Ta2WTiC4 (space group Cmmm); GGA-PBEsol (remark: without LO-TO splitting); ω$_{max}$(Γ) 747 cm-1
tetragonal intermetallic Mg$_2$Y$_3$Li (space group No. 123); r²SCAN (remark: without LO-TO splitting); ω$_{max}$(Γ) 313 cm-1
AgAlTe2 (space group R-3m); PET-OMat-S+D3(BJ) (machine-learned potential) (remark: without LO-TO splitting); ω$_{max}$(Γ) 322 cm-1
tetragonal Bi2 Cu1 O2 Y2 Zn1 (space group No. 115); HSE (remark: without LO-TO splitting); ω$_{max}$(Γ) 493 cm-1
hexagonal diamond Si (space group No. 194); GGA-PBEsol (remark: without LO-TO splitting); ω$_{max}$(Γ) 503 cm-1 [measured: highest zone-centre phonon = 516 cm⁻¹ (4-layer polytype, powder, Raman at room temperature)]
trigonal strontium gallium antimonide (SrGaSb) (space group No. 156); r²SCAN (remark: without LO-TO splitting); ω$_{max}$(Γ) 172 cm-1
CoNiCuAl2 (space group P3m1), +4.5% shear strain between [0001] and [1-100]; r²SCAN (remark: without LO-TO splitting); ω$_{max}$(Γ) 411 cm-1
tetragonal intermetallic Sc$_2$PdAu$_3$ (space group No. 99); r²SCAN (remark: without LO-TO splitting); ω$_{max}$(Γ) 240 cm-1
tetragonal intermetallic Hf$_5$Ni (space group No. 123), constrained to the Hf$_5$Pd lattice; MACE-MPA-0 (machine-learned potential) (remark: without LO-TO splitting); ω$_{max}$(Γ) 120 cm-1
tetragonal Ba1 Cl4 I4 Sr3 (space group No. 107); SevenNet-0 (machine-learned potential) (remark: without LO-TO splitting); ω$_{max}$(Γ) 142 cm-1
cubic titanium platinum silicide (TiPtSi) (space group No. 216), (001) plane strained biaxially by +0.5%; r²SCAN (remark: without LO-TO splitting); ω$_{max}$(Γ) 299 cm-1
tetragonal Ge1 Si3 Sn2 (space group No. 119); LDA (remark: without LO-TO splitting); ω$_{max}$(Γ) 377 cm-1
tetragonal ordered Ba$_{0.25}$Ca$_{0.75}$Se (space group No. 123); PET-MAD-S 1.6 (machine-learned potential) (remark: without LO-TO splitting); ω$_{max}$(Γ) 235 cm-1
monoclinic Be1 Mg3 S2 Se1 Te1 (space group No. 8), [010] axis strained uniaxially by +1.6%; r²SCAN (remark: without LO-TO splitting); ω$_{max}$(Γ) 485 cm-1
NaAgS (space group P63/mmc); PET-OMAD-S (machine-learned potential) (remark: without LO-TO splitting); ω$_{max}$(Γ) 227 cm-1
tetragonal intermetallic Ti$_2$Ag (space group No. 139), [001] axis strained uniaxially by -0.5%; HSE12s (remark: without LO-TO splitting); ω$_{max}$(Γ) 315 cm-1
Ta2WAl (space group P4/mmm); GGA-PBEsol (remark: without LO-TO splitting); ω$_{max}$(Γ) 305 cm-1
trigonal intermetallic Sc$_2$LiGa$_3$ (space group No. 156); r²SCAN (remark: without LO-TO splitting); ω$_{max}$(Γ) 490 cm-1
rhombohedral ordered Cs$_{1.5}$Li$_{1.5}$As (space group No. 166); r2SCAN+D3(BJ)-ATM (remark: without LO-TO splitting); ω$_{max}$(Γ) 500 cm-1
BaCa3Pd (space group Pm-3m); GGA-PBEsol (remark: without LO-TO splitting); ω$_{max}$(Γ) 190 cm-1
cubic magnesium zinc nitride (Mg$_3$ZnN) (space group No. 221); GGA-PBEsol (remark: without LO-TO splitting); ω$_{max}$(Γ) 505 cm-1
ScCuOTe (space group P4/nmm); r²SCAN (remark: without LO-TO splitting); ω$_{max}$(Γ) 521 cm-1
CS2 (space group R-3c), at 8 GPa; LDA (remark: without LO-TO splitting); ω$_{max}$(Γ) 1578 cm-1 [measured: CS2 (Cmce) at ambient pressure: highest zone-centre phonon = 1530 cm⁻¹ (ATR infrared)]
tetragonal yttrium silver oxide (YAgO) (space group No. 129); r²SCAN (remark: without LO-TO splitting); ω$_{max}$(Γ) 546 cm-1
cubic nickel gallium phosphide (NiGaP) (space group No. 216); LDA (remark: without LO-TO splitting); ω$_{max}$(Γ) 237 cm-1
monoclinic Br2 Pt1 S1 (space group No. 11), (100) plane strained biaxially by -1%; LDA (remark: without LO-TO splitting); ω$_{max}$(Γ) 391 cm-1
orthorhombic C2 N2 V3 Zr1 (space group No. 47); PET-OMAD-S (machine-learned potential) (remark: without LO-TO splitting); ω$_{max}$(Γ) 740 cm-1
triclinic F1 La1 O3 Te1 (space group No. 2), [100] axis strained uniaxially by +1%; GGA-PBEsol (remark: without LO-TO splitting); ω$_{max}$(Γ) 761 cm-1
rhombohedral bismuth gallium fluoride (BiGaF$_6$) (space group No. 148), +1% equibiaxial strain in (11$\bar{2}$0), other strain components zero; HSE (remark: without LO-TO splitting); ω$_{max}$(Γ) 603 cm-1
monoclinic Br1 S1 Sb1 (space group No. 12), at 8 gigapascals; HSE06+D3 (remark: without LO-TO splitting); ω$_{max}$(Γ) 351 cm-1
Ni2AuCu (space group P4/mmm); EAM (force field) (remark: without LO-TO splitting); ω$_{max}$(Γ) 244 cm-1
hexagonal intermetallic Hf$_6$PtAl$_2$ (space group No. 189), at 8 gigapascals; PET-MAD-S 1.6 (machine-learned potential) (remark: without LO-TO splitting); ω$_{max}$(Γ) 342 cm-1